First-principles data

r2SCAN gives hexagonal NiMoP2 (10-10) (P63/mmc, hexagonal) (8.7 Å thick film) a vacuum work function of 5.0 eV.
revPBE gives the (001) surface of rock-salt YSb (Fm-3m) (18.6 Å film) a vacuum work function of 4.0 eV.
PBE predicts that a slab model of the (0001) surface of In (~14 Å thick) has a vacuum work function of 3.9 eV.
PBEsol predicts that tetragonal BaPtSi3 (1 0 0) (I4mm, tetragonal) (6.6 Å thick film) has a vacuum work function of 3.7 eV.
LDA predicts that the (110) surface of CoNiAl2 (P4/mmm) (6.0 Å film) has a vacuum work function of 4.9 eV.
PBEsol predicts that a (110) film of Hf2PtCu (about 9 Å thick, with Zn for the outermost Cu) has a vacuum work function of 4.0 eV.
r2SCAN predicts that a slab model of the (100) surface of IrPtSi2 (roughly 7 angstroms thick, using the ordered phase's crystallographic axes, outermost iridium atoms replaced by ruthenium) has a vacuum work function of 4.8 eV.
PBEsol predicts that the (0001) surface of alpha-Ti (P63/mmc) (9.2 Å film) has a vacuum work function of 4.6 eV. As measured, it has a work function of 4.45 eV ((0001) face).
WC predicts that hexagonal LiFeN (11-20) (P63mc, hexagonal) (8.8 Å thick film) (remark: doubtful) has a vacuum work function of 3.6 eV.
WC gives orthorhombic ordered MnGa0.5Al0.5 (1 1 0) (Pmmm, orthorhombic) (13.0 Å thick film) a vacuum work function of 4.6 eV.
PBEsol predicts that rhombohedral ordered MnS0.5Te0.5 (11-20) (R3m, rhombohedral) (6.3 Å thick film) has a vacuum work function of 5.0 eV.
PBEsol predicts that a neutral Te monovacancy (next to 3 Mn) in a sheet of MnBi2Te4 (supercell of 28 atoms at an in-plane biaxial strain of +0.8%) (remark: doubtful) has a vacuum work function of 4.0 eV.